DFT results

Mn5SiB2 in I4/mcm
functional: r2SCAN
average linear thermal expansion coefficient at 300 K: 10.9 ppm/K
mean CLTE, 300 K to 1000 K: 12.6 ppm/K
coefficient of thermal expansion at 300 K in the full quasiharmonic approximation: 11.6 ppm/K
electronic component α_e of the coefficient of thermal expansion: 0.1 ppm/K
average Gruneisen parameter at 300 K: 1.47
(∂P/∂T)_V at 300 K: 4.8 MPa/K

hexagonal CrSi2
functional: r2SCAN
remark: without LO-TO splitting
highest-frequency Γ mode without LO–TO splitting: 492 cm^-1
measured: highest zone-centre phonon 456 cm⁻¹ (the highest Raman-active mode, at 295 K, by Raman spectroscopy, on a single crystal)

Sr2AlO3F in P4/nmm
functional: r2SCAN
rms thermal displacement of Sr atoms parallel to c at 298 K: 0.069 Å
u_rms of Sr perpendicular to c at 298 K: 0.072 Å
rms thermal displacement of Al atoms parallel to c at 298 K: 0.067 Å
u_rms of Al perpendicular to c at 298 K: 0.061 Å
rms thermal displacement of O atoms parallel to c at 298 K: 0.081 Å
u_rms of O perpendicular to c at 298 K: 0.074 Å

orthorhombic calcium platinum oxide Ca2PtO4 in No. 55
functional: r2SCAN
Ca root mean square displacement (1D RMSD) at 0 K: 0.045 Å
Pt root mean square displacement (1D RMSD) at 0 K: 0.025 Å
O root mean square displacement (1D RMSD) at 0 K: 0.053 Å